Compound  Symmetry  measured  Method  Result
rhombohedral ordered MgSe₀.₂S₀.₈  #160  -  r²SCANh  calculated smallest valence-to-conduction band separation at the same k-point 4.21 eV; density ρ 3.01 g/cm³; energy above the lowest-energy combination of other phases 18 meV atom⁻¹
MnOsO4  C2/m  -  r²SCAN+U  magnetic moment 0.00 μB per atom
orthorhombic ordered P₂Se₀.₅S₂.₅  #20  -  mBJ  calculated difference between the lowest direct gap and the fundamental band gap in mBJ 0.00 eV
AgFe(CO3)2  R-3  -  r2SCAN meta-GGA  density ρ 4.37 g/cm³; energy above the lowest-energy combination of other phases -15 meV atom⁻¹; cohesive energy per atom 5.29 eV atom⁻¹
monoclinic Na₈O₇H₄  #12  -  r²SCAN+rVV10  formation energy from the elements -1.37 eV atom⁻¹
tetragonal ordered Mg₀.₅Zn₀.₅F₂  #88  -  r²SCAN+rVV10  magnetic moment 0.00 μB per atom
α-NaNH₂  -  volume = 11.79 Å³/atom (diffraction)  r2SCAN meta-GGA  V/N 11.3 Å³ per atom
hexagonal LiFeScSe₃ (lithium iron scandium selenide)  #182  -  r²SCAN+rVV10  maximum altermagnetic splitting ΔE_max 0.51 eV; average altermagnetic spin splitting 0.085 eV; stabilization energy of the best altermagnetic state over the best non-altermagnetic state 20.5 meV per magnetic atom
tetragonal SbBrF₂  #82  -  r²SCAN+D4  formation energy from the elements -1.83 eV atom⁻¹
Ba2BiNbO6  R-3  Ba2BiNbO6 (double perovskite, R-3): smallest direct gap = 3.24 eV (film, UV-vis transmission and reflection)  HSE06 hybrid DFT  calculated smallest valence-to-conduction band separation at the same k-point 3.18 eV
orthorhombic SbSI  #19  -  r2SCAN meta-GGA  magnetic moment 0.00 μB per atom
orthorhombic CuK₂SbSe₄  #21  -  r²SCAN+rVV10  formation energy from the elements -0.69 eV atom⁻¹